| Crystal | Symmetry | System | Functional | Remark | Result | lab value |
|---|---|---|---|---|---|---|
| Ga1 Li2 Te4 Tl1 | I-4, tetragonal | - | DFT-PBEsol | - | bulk modulus B_0 26 GPa | - |
| Co1 Cu2 | P-62m, hexagonal | on the lattice of CoAl2 | mTASK | - | average DOS within approximately ±0.2 eV of the Fermi level 0.814 states/eV per atom; spin polarisation in the vicinity of the Fermi level -64.68 %; maximum local spin moment 2.195 μB | - |
| Al3 Cu4 Hf1 | P4/mmm, tetragonal | - | DFT (r2SCAN) | - | average DOS within approximately ±0.2 eV of the Fermi level 0.269 states/eV per atom | - |
| tetragonal silicon(IV) sulfide | - | -1.6% biaxial strain in the (110) plane | DFT-PBEsol | without LO-TO splitting | highest optical phonon frequency at Γ 548 cm^-1 | unstrained SiS2 (bulk chain structure of edge-sharing tetrahedra, Ibam): highest zone-centre phonon = 630 cm⁻¹ (Raman) |
| B2 cobalt monosilicide | - | - | r2SCAN+SOC | doubtful: the average over energy may be far from the value at the Fermi level itself, and can even change the other way | average DOS within approximately ±0.2 eV of the Fermi level 0.516 states/eV per atom | - |
| zinc-blende beryllium monosulfide | - | +1.5% biaxial strain in the (110) plane | WC | - | computed direct band gap 5.189 eV | - |
| Au1 La1 Na1 P1 | F-43m, cubic | - | DFT (r2SCAN) | - | average electron effective mass 0.18 m_e | - |
| Ge1 Si5 Sn2 | Cmm2, orthorhombic | - | HSEsol+SOC | - | computed E_g 0.56 eV | - |
| AlN (aluminium nitride) | Fm-3m, cubic | -1% biaxial strain in the (110) plane | SG4 | - | V/N 8.1 Å³ per atom | unstrained AlN (P63mc): volume = 10.43 Å³/atom (diffraction) |
| In2H2O2SeS | Pm | - | DFT-PBEsol | doubtful | static dielectric constant κ 10.2 | - |
| BaLa2Se3 | P-3m1 | - | PET-OMat-S (machine-learned potential) | - | modulus of rigidity (Hill average) 26.82 GPa; Young's modulus (Voigt–Reuss–Hill average) 68.91 GPa; elastic constant C11 87.05 GPa; elastic constant C12 30.17 GPa; elastic constant C13 42.11 GPa; elastic constant C33 76.74 GPa | - |
| La1 Rh2 Ti1 Zn1 | I-4m2, tetragonal | - | SevenNet-l3i5 (machine-learned potential) | - | V/N 19.2 Å³ per atom | - |
| Lu3 Zr1 | Pm-3m, cubic | on the lattice of Sc3Zr | WC | - | average DOS within approximately ±0.2 eV of the Fermi level 1.154 states/eV per atom; Fermi-surface average of v_F 3.115 10⁵ m/s | - |
| S1 Sc2 Te1 | P63/mmc, hexagonal | - | DFT-PBEsol | - | bulk modulus B_0 90 GPa | - |
| Au1 Ca1 Li1 Zr1 | F-43m, cubic | - | DFT-PBEsol | - | bulk modulus B_0 69 GPa | - |
| Br1 Cd1 H1 O1 | P63mc, hexagonal | +4.5% biaxial strain in the (0001) plane, other dimensions held | HISS | - | computed E_g 3.47 eV | - |
| I1 N3 Rb2 | P4/mbm, tetragonal | - | revM06 | - | computed direct band gap 6.656 eV | - |
| Ag2 Ba1 Ga2 | I4/mmm, tetragonal | - | WC | without LO-TO splitting | highest optical phonon frequency at Γ 197 cm^-1 | - |
| Ca2 Mn1 O6 Zr1 | Fm-3m, cubic | on the lattice of Sr2ZrMnO6 | DFT (r2SCAN) | - | softest optical mode frequency at q = 0 (negative if unstable) -193.5 cm^-1 | - |
| Cd1 P1 Se3 | R-3, rhombohedral | - | mBEEF | - | computed direct band gap 2.180 eV | - |
| Al1 As3 Ga7 N5 | P3m1, trigonal | - | DFT (r2SCAN) | - | elastic constant C33 261.6 GPa; elastic constant C44 57.28 GPa; ν_VRH 0.287; Vickers hardness predicted by an empirical model 9.103 GPa; polycrystalline P-wave velocity 6.005 km/s; speed of sound (shear waves, polycrystal) 3.284 km/s | - |
| Pb1 Se4 Zn3 | R3m, rhombohedral | - | HISS+SOC | - | computed E_g 1.30 eV | - |
| Cd1 In6 Y3 Zn2 | C2/m, monoclinic | +2% uniaxial strain along [010] | BLYP | - | average DOS within approximately ±0.4 eV of the Fermi level 0.406 states/eV per atom | - |
| Sr5MgS6 | C2/m | on the lattice of Ca5MgS6 | DFT-PBEsol | - | computed E_g 1.89 eV | - |
| AgCu8 | I4/mmm | - | DFT (r2SCAN) | - | D_calc 9.392 g/cc; avg. NN distance r_NN 2.503 angstrom; a 7.747 angstrom; lattice parameter c 3.631 angstrom; average Ag-site bond length (12 nearest neighbors) 2.625 angstrom | - |
| Mo1 N3 Y1 | P21/m, monoclinic | - | DFT-PBEsol | - | computed E_g 1.21 eV | - |
| K2CaIBr3 | Cm | - | DFT (r2SCAN) | - | static dielectric constant κ 7.0 | - |
| As1 La2 Pd2 Si1 | P-6m2, hexagonal | - | DFT-PBEsol | - | bulk modulus B_0 101 GPa | - |
| Ca6 S1 Se5 | C2/m, monoclinic | - | DFT-PBEsol | - | average ε_∞ 5.740; mean long-wavelength refractive index 2.396 | - |
| AlGe2Sb | I-42d | +1.6% biaxial strain in the (001) plane, other dimensions held | DFT-PBEsol | - | strain energy 5.212 meV per atom; average in-plane stress (tensile positive) 1.887 GPa | - |
| Ca2 Cu1 N2 | I4/mmm, tetragonal | - | PET-MAD-S 1.6 (machine-learned potential) | - | bulk modulus B_0 90 GPa | - |
| Al1 As4 Sb3 | P3m1, trigonal | on the lattice of In3AlAs4 | DFT (r2SCAN) | - | average DOS within approximately ±0.2 eV of the Fermi level 0.380 states/eV per atom | - |